Calculated properties

Ba-Sr-Na compound Ba2SrNa in P4mm
functional: DFT (PBEsol)
remark: without LO-TO splitting
top optical phonon: 122 cm-1

barium scandium gold oxide Ba2ScAuO4 in P4/mmm
functional: DFT (r2SCAN)
remark: without LO-TO splitting
top optical phonon: 679 cm-1

BaMgSbH in P3m1
functional: PET-OMat-S (machine-learned potential)
remark: without LO-TO splitting
top optical phonon: 986 cm-1

Ca-Pd-Sn compound CaPd2Sn in R-3m
functional: PET-OMat-S (machine-learned potential)
remark: without LO-TO splitting
top optical phonon: 213 cm-1

SrLaAg2Ga2 in P-3m1
functional: PET-OMAD-S (machine-learned potential)
remark: without LO-TO splitting
top optical phonon: 161 cm-1

Ta3NbW2Ru2 in Pmm2
functional: DFT (PBEsol)
remark: without LO-TO splitting
top optical phonon: 238 cm-1

LiAg2SbS4 in I-4
functional: DFT (PBEsol)
remark: without LO-TO splitting
top optical phonon: 367 cm-1

HgZn4Se2Te3 in R3m, +1.2% axial strain in the [11-20] direction
functional: DFT (r2SCAN)
remark: without LO-TO splitting
top optical phonon: 218 cm-1

Y-Zn-Al compound Y3ZnAl2 in P4/mmm
functional: DFT (PBEsol)
remark: without LO-TO splitting
top optical phonon: 240 cm-1

Ta-Nb compound Ta2Nb5 in R-3m
functional: DFT (r2SCAN)
remark: without LO-TO splitting
top optical phonon: 201 cm-1

K-Sr-Mg compound KSrMg4 in F-43m
functional: DFT (PBEsol)
remark: without LO-TO splitting
top optical phonon: 230 cm-1

epsilon-tantalum nitride in P-62m, P = 4 GPa
functional: DFT (r2SCAN)
remark: without LO-TO splitting
top optical phonon: 711 cm-1

GaSCl in P21/m
functional: DFT-LDA
remark: without LO-TO splitting
top optical phonon: 452 cm-1

Co-Ni compound CoNi5 in P-6m2
functional: PET-OMat-S (machine-learned potential)
remark: without LO-TO splitting
top optical phonon: 294 cm-1

calcium gold arsenide Ca2AuAs in Fm-3m
functional: DFT (r2SCAN)
remark: without LO-TO splitting
top optical phonon: 192 cm-1

silver magnesium aluminum sulfide AgMg2AlS4 in I-42m
functional: DFT (r2SCAN)
remark: without LO-TO splitting
top optical phonon: 436 cm-1

PdCuSbO in P4/nmm, keeping the PdCuAsO lattice
functional: DFT (r2SCAN)
remark: without LO-TO splitting
top optical phonon: 559 cm-1

V-Ni-Bi compound VNi6Bi in P4/mmm, (001) biaxial strain, ε = -3%
functional: SevenNet-0 (machine-learned potential)
remark: without LO-TO splitting
top optical phonon: 266 cm-1

Ti-Co-Al compound TiCo4Al3 in I4/mmm
functional: EAM (force field)
remark: without LO-TO splitting
top optical phonon: 313 cm-1

Ba-Ag-Sn compound BaAg2Sn2 in I4/mmm, biaxially strained by +1.5% in the (100) plane, cell otherwise fixed
functional: DFT (PBEsol)
remark: without LO-TO splitting
top optical phonon: 145 cm-1

ordered InAs0.8Sb0.2 in R3m
functional: GFN1-xTB (tight binding)
remark: without LO-TO splitting
top optical phonon: 232 cm-1

W3S8O in Cmmm
functional: DFT (PBEsol)
remark: without LO-TO splitting
top optical phonon: 526 cm-1

GaAlIn2PAs3 in Pmm2
functional: hybrid DFT (HSE06)
remark: without LO-TO splitting
top optical phonon: 351 cm-1

GeBiTe3 in R-3, +3% uniaxial strain along [1-100]
functional: rVV10
remark: without LO-TO splitting
top optical phonon: 264 cm-1

ordered Sn0.1Ge0.3Si0.6 in Imm2, (100) biaxial strain, ε = -3%
functional: DFT (r2SCAN)
remark: doubtful: differences from other cells or methods may come from unequal k-meshes, smearings or other settings; without LO-TO splitting
top optical phonon: 510 cm-1

Ti6O in P-31m, +1.2% uniaxial strain along [0001]
functional: DFT (r2SCAN)
remark: without LO-TO splitting
top optical phonon: 497 cm-1

ordered Mg0.4Cd0.6Te in I-4m2
functional: r2SCAN+D3(BJ)
remark: without LO-TO splitting
top optical phonon: 283 cm-1

gallium(II) sulfide (GaS) in R-3m
functional: DFT-LDA
remark: without LO-TO splitting
top optical phonon: 368 cm-1
lab value: GaS (3R rhombohedral R-3m): highest zone-centre phonon = 362 cm⁻¹ (film, Raman)

ordered Cs1.5Rb0.5Te in P-4m2, (001) biaxial strain, ε = +1.5%
functional: DFT (PBEsol)
remark: without LO-TO splitting
top optical phonon: 77 cm-1

wolframite-type scandium niobate in P2/c, +2% axial strain in the [001] direction
functional: DFT (r2SCAN)
remark: without LO-TO splitting
top optical phonon: 817 cm-1

lutetium tungsten nitride LuWN3 in P21/m
functional: DFT (r2SCAN)
remark: without LO-TO splitting
top optical phonon: 961 cm-1

hafnium zirconium titanium sulfide HfZrTiS6 in P3m1, +1.5% uniaxial deformation along [11-20], cell otherwise fixed
functional: r2SCAN+D3(BJ)
remark: without LO-TO splitting
top optical phonon: 363 cm-1